1T-TiTe2 (P-3m1)
functional: B3LYP
remark: it relaxed far from the starting structure
volume per atom: 42.6 Å^3/atom
observed: volume 26.76 Å³/atom (diffraction)

pyrite-type OsS$_{2}$ (Pa-3)
functional: vdW-DF2
volume per atom: 16.7 Å^3/atom
observed: volume 14.79 Å³/atom (diffraction)